Calculated properties

cyclohexasulfur (S), pressure: 1 GPa
functional: vdW-DF3-opt1
volume: 20.6 Å³/atom
experimental value: S (R-3) at ambient pressure: volume 23.56 Å³/atom (183 K, diffraction)

In4P3Bi (space group Amm2)
functional: PET-MAD-S 1.6 (machine-learned potential)
volume: 28.5 Å³/atom

MoCr (space group Fd-3m)
functional: r²SCAN
density: 9.053 g/cm³
mean distance to the nearest neighbour: 2.602 Å
lattice constant a: 6.010 Å
mean distance from the Cr site to its 8 nearest neighbours: 2.602 Å

ZnHfN2 (space group P3m1), at 5 GPa
functional: B1WC
computed smallest direct gap: 3.876 eV

AcRbSeTe (space group R3m)
functional: GGA-PBEsol
energy of formation: -1.61 eV/atom

Al3CuY3Ge2 (space group P-62m)
functional: GAM
density of states within about 0.2 eV of the Fermi level: 0.397 states/eV per atom

rock-salt ZrC (space group Fm-3m), -3% biaxial strain in the (110) plane
functional: GGA-PBEsol
volume: 12.2 Å³/atom
experimental value: unstrained ZrC (Fm-3m): volume 12.98 Å³/atom (298 K, diffraction)

BiCu3Mg2 (space group R-3m)
functional: HSE
energy of formation: -0.01 eV/atom

Na2K3RbAs2 (space group P3m1), -3% strain applied along the [11-20] axis
functional: HSE
computed smallest direct gap: 0.653 eV
energy relative to the unstrained cell: 2.917 meV/atom
uniaxial stress, positive in tension: -0.943 GPa

Ru2La2GeSi (space group P4mm)
functional: DFT-LDA
volume: 20.6 Å³/atom

V4TaZr3Ge4 (space group I4mm)
functional: GGA-PBEsol
density of states within about 0.4 eV of the Fermi level: 0.491 states/eV per atom
shear modulus (Hill average): 76.51 GPa
Young's modulus (Hill average): 200.0 GPa
elastic constant C11: 370.6 GPa
elastic constant C12: 40.83 GPa
elastic constant C13: 98.60 GPa

AlGa4ScSb6 (space group P3m1)
functional: GGA-PBEsol
remark: doubtful
mean electron mass: 0.37 m_e

AuPdRuV (space group Pmmm)
functional: r²SCAN
remark: doubtful
net moment: 0.08 μB/atom

LaBa2SbO6 (space group C2/m)
functional: GGA-PBEsol
lowest optical phonon at the zone centre (negative if imaginary): 50.82 cm⁻¹
mean electronic relative permittivity: 4.411
long-wavelength refractive index (mean over directions): 2.100

Zn4Ni2Mn (space group R-3m)
functional: r²SCAN
density: 8.018 g/cm³
mean distance to the nearest neighbour: 2.466 Å
lattice constant a: 4.132 Å
lattice constant c: 18.23 Å
mean distance from the Ni site to its 14 nearest neighbours: 2.713 Å

Zn4Au4CdMgBa2 (space group C2/m)
functional: r²SCAN
lowest optical phonon at the zone centre (negative if imaginary): 43.52 cm⁻¹

D019 Ir3Mo
functional: r²SCAN
density: 19.41 g/cm³
mean distance to the nearest neighbour: 2.707 Å
lattice constant a: 5.503 Å
lattice constant c: 4.387 Å
mean distance from the Ir site to its 12 nearest neighbours: 2.730 Å
experimental value: a = 5.487, c = 4.385 Å (diffraction)

Ta2V2CN (space group P3m1)
functional: PBEsol+DMFT
largest lasting moment of a d shell in the paramagnet: 0.187 μB
largest instantaneous moment of a d shell: 1.854 μB
mass enhancement of the quasiparticles: 1.215

Sc3HfZr2P6 (space group C2/m)
functional: PET-OMAD-S (machine-learned potential)
energy of formation: -1.52 eV/atom

HfZrVN3 (space group P-6m2)
functional: HSE
density of states within about 0.4 eV of the Fermi level: 0.382 states/eV per atom

Al3CoMg2 (space group P63/mmc)
functional: HISS+SOC
density of states within about 0.4 eV of the Fermi level: 0.341 states/eV per atom

NbNaF6 (space group Fm-3m)
functional: SevenNet-0 (machine-learned potential)
volume: 19.3 Å³/atom

Ta3In (space group Pm-3n)
functional: MS-PBEl
volume: 18.4 Å³/atom

MgRh3Sr2 (space group R-3m)
functional: GGA-PBEsol
volume: 19.5 Å³/atom